Q: What does HSE06 hybrid DFT give for triclinic Mo₂Ag₂O₇ in P1̄, triclinic?
A: The calculated bandgap is 3.44 eV.
Measurements on Mo2Ag2O7 (P-1) find a band gap of 2.63 eV (diffuse reflectance).

Q: What does HSE06+D3 give for C5H3I2N in Fmm2 (+0.75% uniaxial strain along [100])?
A: The calculated bandgap is 4.17 eV.

Q: What does HSE06 hybrid DFT give for monoclinic Sn₂Cd₂SiO₈ in C2/m, monoclinic?
A: The calculated bandgap is 2.63 eV.

Q: What does DFT (PBEsol) give for In2Al4N3Sb3 in Cm (on the lattice of In2Al4N3As3)?
A: The calculated bandgap is 0.00 eV.

Q: What does GW (G0W0@r²SCAN) give for monoclinic GaFeI₆ in Cm, monoclinic (1 GPa)?
A: The calculated bandgap is 2.76 eV.

Q: What does HSE06+D3(BJ) give for NbPt3S8 in P-3m1 (+3.6% biaxial strain in the (0001) plane)?
A: The calculated bandgap is 0.00 eV.

Task: estimate the B1WC result for rhombohedral Cd₅Mg₂Se₂Te₅ in R3m, rhombohedral.
Answer: calculated bandgap 1.32 eV

Task: estimate the PBE0@PBE result for tetragonal K₃SeO₄F in I4/mcm, tetragonal (shear strain of +1.5% between the [100] and [001] directions).
Answer: calculated bandgap 6.94 eV

Task: estimate the HSE06+D3(BJ) result for rhombohedral Se in R3̄m, rhombohedral (4 GPa).
Answer: calculated bandgap 0.00 eV
In the lab, Se (P3121) at ambient pressure shows a band gap of 1.8 eV (0 K).

Q: What does DFT (PBEsol) give for tetragonal WZr₈ in I4/mmm, tetragonal (-1% (001) biaxial strain)?
A: The calculated bandgap is 0.00 eV.

Q: What does GW (G0W0@r²SCAN) give for monoclinic Zn₃Cd₂MgTe₆ in Cm, monoclinic?
A: The calculated bandgap is 2.08 eV.

Q: What does PBEsol+U give for monoclinic AlHgCuTe₃ in Cm, monoclinic?
A: The calculated bandgap is 0.39 eV.

Q: What does evGW0@r²SCAN give for monoclinic C₅H₄Br₂OS₂ in C2/c, monoclinic (3 GPa)?
A: The calculated bandgap is 4.12 eV.

Task: estimate the HSE06+D3(BJ) result for trigonal Hf₃SSeTe₄ in P3m1, trigonal.
Answer: calculated bandgap 0.00 eV

Task: estimate the HSE06 hybrid DFT result for NiAs-type BaO (-3% (101̄0) biaxial strain).
Answer: calculated bandgap 3.76 eV
Measurements on unstrained BaO (Fm-3m) find a band gap of 4.2 eV (single crystal).

Q: What does DFT (PBEsol) give for tetragonal Sn₂Ag₅ in P4/mmm, tetragonal?
A: The calculated bandgap is 0.00 eV.

Task: estimate the vdW-DF result for tetragonal GaZn₂Cu₅ in I4/mmm, tetragonal (uniaxially strained by +3.6% along [110], zero transverse strain).
Answer: calculated bandgap 0.00 eV

Task: estimate the r2SCAN meta-GGA result for monoclinic Sn₅Co₂Y₄ in C2/m, monoclinic (+1% (010) biaxial strain).
Answer: calculated bandgap 0.00 eV

Q: What does SOGGA give for trigonal Sn₈PtNi₇ in P3̄m1, trigonal (uniaxial [11̄00] strain of -2.25%)?
A: The calculated bandgap is 0.00 eV.

Q: What does vdW-DF-C09 give for CoNiCu5 in Cm?
A: The calculated bandgap is 0.00 eV.

Task: estimate the evGW0@r²SCAN result for monoclinic AlTlPAs in Cm, monoclinic.
Answer: calculated bandgap 0.90 eV

Q: What does PBE0 give for trigonal Lu₂YLa₃O₉ in P3m1, trigonal (uniaxially strained by +1.5% along [0001], zero transverse strain)?
A: The calculated bandgap is 6.08 eV.

Q: What does r2SCAN meta-GGA give for SrCu2O2 in I41/amd (+1% biaxial strain in the (001) plane)?
A: The calculated bandgap is 2.18 eV.
Experimentally, SrCu2O2 (I41/amd) has a band gap of 3.2 eV (p-type).

Q: What does HSE06 hybrid DFT give for cubic LuCs₃F₆ in Fm3̄m, cubic?
A: The calculated bandgap is 7.57 eV.